DFT results

1. intermetallic Y3Pd4Ga4 (C2/m), lead on the gallium site, substituted fraction x = 1/12: HISS density of states within about 0.4 eV of the Fermi level 0.419 states/eV per atom
2. hafnium titanium nitride (HfTi2N) (Cmmm), lead on the titanium site, substituted fraction x = 1/18: mBEEF (remark: doubtful: it includes the strain energy of another functional's geometry) substitution energy 3.2 eV
3. As2Se3 (C2/m), niobium on the arsenic site (3-fold site), substituted fraction x = 1/12: GGA-PBEsol (remark: doubtful: it includes the strain energy of another functional's geometry) substitution energy -0.2 eV
4. Ta2PdS6 (C2/m): HSE06+D3(BJ) volume 18 Å³ per atom [experiment: volume = 19.25 Å³/atom (diffraction)]
5. Ru2Co (P-6m2), (11-20) surface, 4.0 Å film: HSEsol (remark: doubtful: it includes the strain energy of another functional's geometry) surface energy 2.9 J/m²
6. lanthanum palladium copper arsenide (La2PdCu3As4) (C222), lithium on the copper site (4-fold site), substituted fraction x = 1/9: r²SCAN substitution energy -1.2 eV
7. intermetallic Nb2VW9 (Immm): r²SCAN volume 16 Å³ per atom
8. C15 Co2Ta (Fd-3m), rhodium on the cobalt site, substituted fraction x = 1/16: HSE (remark: doubtful: the cell isn't fully relaxed) density of states within about 0.4 eV of the Fermi level 0.503 states/eV per atom, spin polarisation near the Fermi level 18.05 %, net spin moment of the cell 33.84 μB, largest spin moment on one atom 2.117 μB
9. intermetallic NbPd5Zn (P4/mmm), neutral palladium monovacancy (11-fold site), 28-atom simulation cell, with respect to the elemental phases: GGA-PBEsol defect formation energy 2.0 eV
10. intermetallic Zr3Pd4 (R-3): rev-vdW-DF2 density of states within about 0.4 eV of the Fermi level 0.805 states/eV per atom
11. intermetallic BaRhIrSn2(100) (I-4m2), 8.9 Å thick layer: LDA density of states within about 0.2 eV of the Fermi level 0.521 states/eV per atom
12. intermetallic Ta4WMo5 (P4/mmm): r²SCAN lattice constant a 3.203 Å, lattice constant c 16.05 Å, density 14.00 g/cm³, mean distance to the nearest neighbour 2.767 Å, shortest distance between two atoms 2.744 Å
13. lithium ruthenium oxide (LiRuO3) (P21/m), (001)-oriented surface, 7.1 Å thick layer: MACE-MPA-0 (machine-learned potential) surface energy 0.6 J/m²
14. intermetallic RhPt2Ga2(10-11) (P-3m1), 8.8 Å thick layer: GGA-PBEsol density of states within about 0.2 eV of the Fermi level 0.514 states/eV per atom
15. Sn2Ge2SSe7 (Pm), B substituting for Ge (next to 2 S and 4 Se), 1 in 4: vdW-DF2 calculated gap between filled and empty levels 0.000 eV
16. Bi4SbSc5 (Immm), neutral native bismuth interstitial, simulation box of 30 atoms: HSE density of states within about 0.4 eV of the Fermi level 0.180 states/eV per atom
17. α-B (R-3m): GW (G0W0 from r²SCAN) calculated widest gap near the Fermi level 2.076 eV, calculated gap between filled and empty levels 2.076 eV [experiment: B (phase not stated): band gap = 1.5 eV (300 K)]
18. calcium copper iridium oxide (CaCu3Ir4O12) (Im-3), nickel on the copper site, substituted fraction x = 1/6: r²SCAN density of states within about 0.4 eV of the Fermi level 0.653 states/eV per atom
19. B2Ca3GePd9 (P-3m1), sulfur on the boron site, substituted fraction x = 1/4: r²SCAN lattice constant a 5.769 Å, lattice constant c 9.191 Å, mean distance from the doped site to its 6 nearest neighbours 2.416 Å, change in volume per atom 3.829 %
20. TaNbO5 (Cc), Re substituting for Ta, 1 in 4: GGA-PBEsol (remark: doubtful: two programs disagree under PBEsol) largest spin moment on one atom 0.825 μB
21. beryllium silver tin sulfide (BeAg2SnS4) (I-42m), (100)-oriented surface, 7.9 Å thick layer: HSE ionization potential 5.8 eV
22. In3Ga2P3Sb2 (Cm), (010) surface, 4.2 Å film: HSE calculated smallest direct gap 2.341 eV
23. Ga5As3Sb2 (I-4m2), (100) surface, 6.2 Å film: HSE ionization potential 5.0 eV
24. intermetallic Zr8NbMoGa6 (I-42m): MACE-MPA-0 (machine-learned potential) shear modulus (Hill average) 57.34 GPa, Young's modulus (Hill average) 146.2 GPa, highest zone-centre vibration of the computed cell 213.6 cm⁻¹, energy of mixing from Zr4NbGa3 and Zr4MoGa3 in the I4/mcm structure -6.121 meV/atom, Poisson's ratio (Hill average) 0.275, longitudinal speed of sound in a polycrystal 5.026 km/s
25. niobium germanide (Nb8Ge) (Fmmm), (110)-oriented surface, 8.3 Å thick layer: HISS (remark: doubtful: it includes the strain energy of another functional's geometry) surface energy 2.4 J/m²
26. HfNb2Se6 (C2/m), sheet, 2 layers: r²SCAN+D3(BJ) work function 5.3 eV
27. intermetallic MgPt2In (P4/mmm), lead on the indium site, substituted fraction x = 1/8: r²SCAN lattice constant a 4.193 Å, lattice constant c 3.791 Å, mean distance from the doped site to its 12 nearest neighbours 2.910 Å, change in volume per atom 0.933 %
28. Cs2H6Si (P-3m1), neutral native cesium interstitial, simulation box of 54 atoms: GGA-PBEsol calculated widest gap near the Fermi level 1.937 eV, calculated gap between filled and empty levels 0.000 eV
29. intermetallic Hf2V3Rh (R-3m), yttrium on the hafnium site, substituted fraction x = 1/8: HSE (remark: doubtful: it includes the strain energy of another functional's geometry) substitution energy 1.5 eV
30. intermetallic NiAgCu2Al6(11-20) (P3m1), 8.3 Å thick layer: r²SCAN calculated band gap 0.0 eV
31. ZrWC2 (P3): r²SCAN+SOC density of states within about 0.4 eV of the Fermi level 0.400 states/eV per atom
32. AsS5Sc4Y2 (P1): GGA-PBEsol density of states within about 0.4 eV of the Fermi level 0.463 states/eV per atom, shear modulus (Hill average) 55.59 GPa, Young's modulus (Hill average) 141.1 GPa, highest zone-centre vibration of the computed cell 336.8 cm⁻¹, energy of mixing from Sc6AsS5 and Y6AsS5 in the C2/m structure 20.98 meV/atom, Poisson's ratio (Hill average) 0.269